Computed values

DFT-r2SCAN run on orthorhombic Pd2PtCo5 (Cmmm) finished: D_calc = 11.47 g/cm3, mean nearest-neighbor separation = 2.583 Å, unit-cell edge length a = 7.367 Å, length of lattice vector b = 7.451 Å, c-axis length = 3.708 Å, mean Co-site bond distance (CN = 12) = 2.616 Å
DFT-PBEsol run on RuCu3Al (I4mm) finished: D_calc = 8.642 g/cm3, mean nearest-neighbor separation = 2.483 Å, unit-cell edge length a = 2.928 Å, c-axis length = 14.28 Å, mean Ru-site bond distance (CN = 14) = 2.706 Å
DFT-r2SCAN run on tetragonal WFe3 (P4/mmm) finished: D_calc = 11.60 g/cm3, mean nearest-neighbor separation = 2.511 Å, unit-cell edge length a = 2.915 Å, c-axis length = 5.920 Å, mean Fe-site bond distance (CN = 12) = 2.644 Å
DFT-r2SCAN run on cubic NbMo (Pm-3m) finished: D_calc = 9.398 g/cm3, mean nearest-neighbor separation = 2.788 Å, unit-cell edge length a = 3.220 Å, minimum Mo–neighbor distance d_min = 2.788 Å
DFT-r2SCAN run on rhombohedral Cd2STe (R3m) finished: D_calc = 5.302 g/cm3, mean nearest-neighbor separation = 2.646 Å, unit-cell edge length a = 4.396 Å, c-axis length = 43.17 Å, mean Cd-site bond distance (CN = 4) = 2.700 Å
DFT-PBEsol run on MnAg2 (Pnma) finished: D_calc = 9.480 g/cm3, mean nearest-neighbor separation = 2.755 Å, unit-cell edge length a = 5.669 Å, length of lattice vector b = 3.913 Å, c-axis length = 8.550 Å, mean Ag-site bond distance (CN = 12) = 2.823 Å
DFT-r2SCAN run on trigonal MgPbSnTe3 (P3m1) finished: D_calc = 6.486 g/cm3, mean nearest-neighbor separation = 3.105 Å, unit-cell edge length a = 4.448 Å, c-axis length = 10.95 Å, mean Te-site bond distance (CN = 6) = 3.154 Å
DFT-PBEsol run on MnCo4Ga3 (P4/mmm) finished: D_calc = 9.109 g/cm3, mean nearest-neighbor separation = 2.447 Å, unit-cell edge length a = 2.846 Å, c-axis length = 11.25 Å, mean Mn-site bond distance (CN = 8) = 2.437 Å
DFT-r2SCAN run on trigonal HfZr2Ge2 (P3m1) finished: D_calc = 7.483 g/cm3, mean nearest-neighbor separation = 2.641 Å, unit-cell edge length a = 3.765 Å, c-axis length = 18.30 Å, mean Ge-site bond distance (CN = 6) = 2.664 Å
DFT-r2SCAN run on tetragonal NiAuSb4 (P4/mmm) finished: D_calc = 8.527 g/cm3, mean nearest-neighbor separation = 2.813 Å, unit-cell edge length a = 4.625 Å, c-axis length = 6.761 Å, mean Sb-site bond distance (CN = 9) = 3.073 Å
DFT-r2SCAN run on trigonal Lu9Al3SO2 (P-3m1) finished: D_calc = 9.176 g/cm3, mean nearest-neighbor separation = 2.510 Å, unit-cell edge length a = 6.648 Å, c-axis length = 8.130 Å, mean Lu-site bond distance (CN = 2) = 2.351 Å
DFT-r2SCAN run on VAlO3 (P63/mmc) finished: D_calc = 4.308 g/cm3, mean nearest-neighbor separation = 1.889 Å, unit-cell edge length a = 3.117 Å, c-axis length = 11.54 Å, mean Al-site bond distance (CN = 5) = 1.838 Å
DFT-r2SCAN run on orthorhombic HfIrSi (Pnma) finished: D_calc = 14.07 g/cm3, mean nearest-neighbor separation = 2.551 Å, unit-cell edge length a = 6.482 Å, length of lattice vector b = 3.937 Å, c-axis length = 7.375 Å, mean Hf-site bond distance (CN = 16) = 3.052 Å [measured: a = 6.643, b = 3.93, c = 7.376 Å (orthorhombic Co2Si-type, Pnma setting, powder X-ray diffraction, on the paper's own axes)]
DFT-PBEsol run on LiGaGeO4 (I-4) finished: D_calc = 4.062 g/cm3, mean nearest-neighbor separation = 1.813 Å, unit-cell edge length a = 4.538 Å, c-axis length = 8.469 Å, mean Li-site bond distance (CN = 4) = 2.005 Å
DFT-r2SCAN run on monoclinic Bi5GeS5 (C2/m) finished: D_calc = 7.158 g/cm3, mean nearest-neighbor separation = 2.802 Å, unit-cell edge length a = 13.11 Å, length of lattice vector b = 5.839 Å, c-axis length = 8.145 Å, angle β between the conventional lattice vectors a and c = 108.0 degrees
r2SCAN+D3(BJ) run on triclinic Hf2ZrSnS8 (P1), chemically ordered, P1 finished: D_calc = 5.033 g/cm3, mean nearest-neighbor separation = 2.534 Å, unit-cell edge length a = 6.954 Å, length of lattice vector b = 7.279 Å, c-axis length = 11.29 Å
DFT-PBEsol run on cubic LiYNiSn (F-43m) finished: D_calc = 6.711 g/cm3, mean nearest-neighbor separation = 2.800 Å, unit-cell edge length a = 6.467 Å, mean Y-site bond distance (CN = 8) = 2.800 Å
DFT-r2SCAN run on NiSi2 (Fm-3m) finished: D_calc = 4.889 g/cm3, mean nearest-neighbor separation = 2.331 Å, unit-cell edge length a = 5.384 Å, mean Ni-site bond distance (CN = 8) = 2.331 Å [measured: density = 4.83 g/cm³ (cubic, 298 K), a = 5.395 Å (fluorite)]
DFT-r2SCAN run on Zn7Sn (Fm-3m) finished: D_calc = 7.414 g/cm3, mean nearest-neighbor separation = 2.836 Å, unit-cell edge length a = 8.023 Å, mean Zn-site bond distance (CN = 12) = 2.836 Å
DFT-HSE06 run on tetragonal CaTiO3 (P4/mbm) finished: D_calc = 4.043 g/cm3, mean nearest-neighbor separation = 2.041 Å, unit-cell edge length a = 5.364 Å, c-axis length = 3.881 Å, mean Ti-site bond distance (CN = 6) = 1.940 Å [measured: CaTiO3 (perovskite, Pnma): density = 4 g/cm³ (specific gravity)]
DFT-r2SCAN run on trigonal RuSn4 (P3121) finished: D_calc = 8.267 g/cm3, mean nearest-neighbor separation = 2.748 Å, unit-cell edge length a = 6.784 Å, c-axis length = 8.706 Å, mean Ru-site bond distance (CN = 8) = 2.753 Å
DFT-HSE06 run on tetragonal Ge9C (I-4) finished: D_calc = 5.482 g/cm3, mean nearest-neighbor separation = 2.230 Å, unit-cell edge length a = 8.593 Å, c-axis length = 5.462 Å, mean C-site bond distance (CN = 4) = 2.030 Å
DFT-r2SCAN run on orthorhombic Mg3In2Ge3 (Immm) finished: D_calc = 5.111 g/cm3, mean nearest-neighbor separation = 2.928 Å, unit-cell edge length a = 3.898 Å, length of lattice vector b = 4.223 Å, c-axis length = 20.55 Å, mean Ge-site bond distance (CN = 12) = 3.071 Å
DFT-r2SCAN run on monoclinic Hf2TiPd4Bi4 (Pm) finished: D_calc = 11.37 g/cm3, mean nearest-neighbor separation = 2.750 Å, unit-cell edge length a = 7.415 Å, length of lattice vector b = 4.426 Å, c-axis length = 7.420 Å, angle β between the conventional lattice vectors a and c = 91.56 degrees